{"compound": "rhombohedral ZrMnO₃", "space_group": "R-3, #148", "system": "on the lattice of MnTiO3", "method": "PBE", "computed minimum direct band gap [eV]": 1.507}
{"compound": "orthorhombic WHfCN", "space_group": "Pmn2₁, #31", "method": "PET-MAD-S 1.6 (machine-learned potential)", "average volume per atom [Å³ per atom]": 11.3}
{"compound": "InGe₂SbS₅", "system": "nanosheet", "method": "PBEsol", "remark": "doubtful", "ionization potential [eV]": 6.05}
{"compound": "SnGeO2", "space_group": "Cmc21", "system": "at 4 GPa", "method": "rev-vdW-DF2", "longest Sn bond length in the first coordination shell [Å]": 2.415, "dilatation ΔV/V [%]": -9.768}
{"compound": "orthorhombic Nb₄AsP₃", "space_group": "Pmm2, #25", "method": "PBEsol", "average volume per atom [Å³ per atom]": 15.9}
{"compound": "Ga2NP", "space_group": "P3m1", "method": "PBE", "C33 [GPa]": 234.6, "C44 [GPa]": 50.91}
{"compound": "cubic V₆GeGa", "space_group": "Pm-3, #200", "method": "LAK", "magnetic moment per atom [μ_B/atom]": 0.30}
{"compound": "tetragonal NbO₂", "space_group": "I4₁/amd, #141", "system": "at 6 GPa", "method": "SevenNet-0 (machine-learned potential)", "average volume per atom [Å³ per atom]": 12.2, "experiment": "NbO2 (I41/a) at ambient pressure: volume 11.72 Å³/atom (diffraction)"}
{"compound": "cubic LaO", "space_group": "Fm-3m, #225", "system": "on the lattice of SmO", "method": "PBEsol", "mean density of states in a window of roughly ±0.2 eV centred on E_F [states/eV per atom]": 0.439, "average v_F [10⁵ m/s]": 7.779, "G_VRH [GPa]": 76.94, "E_VRH [GPa]": 205.3, "C11 [GPa]": 415.9, "C12 [GPa]": 101.2}
{"compound": "face-centered cubic Ti", "method": "RPBE", "C44 [GPa]": 59.76, "VRH Poisson's ratio": 0.339, "polycrystalline longitudinal sound velocity [km s⁻¹]": 5.865, "shear sound speed (polycrystalline) [km s⁻¹]": 2.892, "θ_D^el [K]": 370.2, "experiment": "Ti (P63/mmc): Poisson's ratio 0.321 (isotropic), longitudinal speed of sound 6.07 km/s (polycrystal, 295 K), transverse speed of sound 3.1 km/s; Ti (α, A3, P63/mmc): Debye temperature 415 K"}
{"compound": "rhombohedral ZnSnS₂", "space_group": "R3m, #160", "system": "-2.4% biaxial strain in the (0001) plane", "method": "rev-vdW-DF2", "total energy per atom referenced to zero strain [meV/atom]": 10.41}
{"compound": "zinc-blende SnGe", "method": "PBE+D3(BJ)", "average volume per atom [Å³ per atom]": 29.5}